[hybrid DFT (HSE06)] Ca3Nb2O8 [Cmce]: computed bandgap = 6.24 eV
[GW (G0W0 from r2SCAN)] Sr5P8 [C2/m], start: r²SCAN: computed bandgap = 2.10 eV
[hybrid DFT (HSE06)] VTe4 [P4/mcc]: computed bandgap = 0.24 eV
[hybrid DFT (HSE06)] Ga2Sb2C4N2H16Se7 [C2/c]: computed bandgap = 2.87 eV
[hybrid DFT (HSE06)] Ba2Ag2HfSe5 [C2/m]: computed bandgap = 0.90 eV
[hybrid DFT (HSE06)] chromium tantalate (CrTaO4) [I41md]: computed bandgap = 4.00 eV [experiment: CrTaO4 (alloy, P42/mnm): band gap 2.82 eV (UV-vis diffuse reflectance)]
[DD-r2SCANH with spin-orbit coupling] Y6PoO12 [R-3]: computed bandgap = 3.74 eV
[r2SCAN+D4] zinc(II) hydroxide (Zn(OH)2) [P212121]: computed bandgap = 3.45 eV